Computed values

MS0 run on NbHfK₂O₆ (space group Fm3̄m) finished: calculated bandgap = 0.00 eV
hybrid DFT (HSE06) run on InCuSSe (space group I2₁2₁2₁), -2.25% uniaxial deformation along [001], cell otherwise fixed finished: calculated bandgap = 1.09 eV; vs lab value: unstrained InCuSSe (I-42d): band gap 1.25 eV (powder, diffuse reflectance)
vdW-DF2 run on Ag₂YLiP₂ (space group P3̄m1) finished: calculated bandgap = 0.17 eV
optB88-vdW run on Bi₂CaLi₄ (space group R3̄m), at the lattice parameters of Li₄CaSb₂ finished: calculated bandgap = 0.54 eV
hybrid DFT (HSE06) run on Au₂HPS₄ (space group P1) finished: calculated bandgap = 2.69 eV
DFT-PBEsol run on Zn₄YCa (space group Immm) finished: calculated bandgap = 0.00 eV
PBEsol0+SOC run on Ba₄SbI₂Cl₃ (space group Cm) finished: calculated bandgap = 2.46 eV
DFT (LDA) run on GaInMn₂ (space group P4/mmm), at the lattice parameters of Ti₂InGa finished: calculated bandgap = 0.00 eV